Computed values

formula  symmetry  case  functional  remark  result  measured
Cd$_2$ZnSe$_2$S  Cmc2$_1$, orthorhombic  -  derived from AMSET without the carriers' screening of phonons (r2SCAN's bands fitted to HSE06's, with spin-orbit coupling), and from the phonons' Boltzmann equation (r2SCAN+rVV10)  -  n-type zT_max at 600 K with κ$_{lat}$ extrapolated from 300 K 0.099  -
ScVB$_4$ (scandium vanadium boride)  P6/mmm, hexagonal  -  r2SCAN  -  cell volume per atom 8.8 Å3/atom  -
Ti$_2$V$_2$O$_7$ (titanium vanadium oxide)  P-1, triclinic  -  r2SCAN  -  largest atom-resolved magnetic moment 1.43 μ_B; net magnetization 0.00 T; energy of the lowest non-ferromagnetic order relative to the ferromagnetic state -9 meV per magnetic atom  -
NaSn3SbTe5  R3m  temperature: 300  Boltzmann equation in PET-MAD, on a structure that the potential relaxed and DFT didn't  -  mean lattice thermal conductivity κ$_L$ at 300 K (BTE, machine learning potential) 0.79 W/(m·K); κ$_L$ along the highest-κ$_L$ direction (BTE, MLIP, 300 K) 0.93 W/(m·K); min. principal κ$_L$ (300 K, BTE, MLIP) 0.51 W/(m·K); κ$_{ph}$ anisotropy ratio (max/min, 300 K, MLFF + BTE) 1.83; mean lattice contribution to the thermal conductivity at 300 K with all elements monoisotopic (Boltzmann equation, machine-learnt potential) 0.79 W/(m·K); mean ratio of phonon linewidth to phonon frequency at 300 K from the Boltzmann equation with MLIP force constants 5.62 %  -
NaCaBeSi2O6F  P212121  -  at 0 K, r2SCAN  -  largest linear electro-optic coefficient at constant strain 0.20 pm/V; maximum clamped EO figure of merit n³r/ε$_r$ (ε$_r$ in the field direction) 0.14 pm/V; maximum clamped electro-optic figure of merit n³r 0.83 pm/V  -
PtSbS  P2$_1$3, cubic  compare: mixture  PBEsol  -  E$_g$ (PBEsol) 0.00 eV  band gap = 0 eV (a metal, no gap)
RaAg2MnV2O8  P-3  -  r2SCAN+U  the magnetic order is undecided  net magnetization 0.36 μ_B/atom  -
Ba$_2$MnO$_3$ (barium manganese oxide)  C2/c, monoclinic  -  r2SCAN+U  without LO-TO splitting  highest Γ-point phonon frequency 591 cm-1  -
InGaS3  Cmc21  -  G₀W₀@r2SCAN (with r2SCAN's spin-orbit coupling added)  -  computed lowest direct energy gap at the G0W0 level including spin–orbit interaction 3.17 eV; computed G₀W₀+SOC gap difference E$_g$(direct) − E$_g$(fundamental) 0.15 eV  -
Zn$_3$BeTe$_4$ (zinc beryllium telluride)  I-42m, tetragonal  temperature: 300  Boltzmann equation in r2SCAN+rVV10  -  r²SCAN+rVV10 κ$_l$,avg at T = 300 K 15.8 W/(m·K); lowest principal lattice thermal conductivity at 300 K from the phonon Boltzmann equation with r2SCAN force constants 15.20 W/(m·K); κ$_{ph}$ anisotropy ratio (max/min, 300 K, r2SCAN-BTE) 1.06; average relative linewidth ⟨Γ/ω⟩ at 300 K from the r2SCAN phonon Boltzmann equation 0.68 %; fraction of the phonon thermal conductivity carried by interband tunneling at 300 K (r2SCAN BTE) 0.57 %  -
C$_2$F$_6$  C2/m, monoclinic  (100) slab  r2SCAN+rVV10  -  surface formation energy 0.10 J/m²  -
Ta7W5  Cmmm  -  r2SCAN  -  enthalpy of formation -0.07 eV per atom  -
Hf3SnO8  P1  temperature: 300  Boltzmann equation in r2SCAN  -  directionally averaged lattice thermal conductivity κ$_L$ at 300 K from the r2SCAN phonon BTE 6.88 W/(m·K); r2SCAN phonon thermal conductivity κ$_{ph}$ in the direction of poorest heat conduction at 300 K 5.84 W/(m·K); κ$_{ph}$ anisotropy ratio (max/min, 300 K, r2SCAN-BTE) 1.31; average relative linewidth ⟨Γ/ω⟩ at 300 K from the r2SCAN phonon Boltzmann equation 1.72 %; fraction of the phonon thermal conductivity carried by interband tunneling at 300 K (r2SCAN BTE) 4.71 %  -
Ca2ZrF8  I-42m  -  r2SCAN  -  ρ$_{calc}$ 3.54 g/cm³; decomposition energy (negative if stable) 35 meV/atom; E$_{coh}$ per atom 5.68 eV per atom  -
GaTaBr$_8$ (gallium tantalum bromide)  Cmcm, orthorhombic  -  r2SCAN  -  ρ$_{calc}$ 4.22 g/cm³; decomposition energy (negative if stable) -2 meV/atom; E$_{coh}$ per atom 3.17 eV per atom  -
TiV$_2$O$_4$ (titanium vanadium oxide)  Cmmm, orthorhombic  temperature: 300  Boltzmann equation in r2SCAN+U  without scattering by spins  average lattice thermal conductivity at 300 K (r2SCAN+U) 12.47 W/(m·K); κ$_{lat}$ along the lowest-conductivity axis (T = 300 K, BTE, r²SCAN+U) 8.21 W/(m·K); κ$_L$,max/κ$_L$,min at 300 K from the r²SCAN+U phonon BTE 2.38  -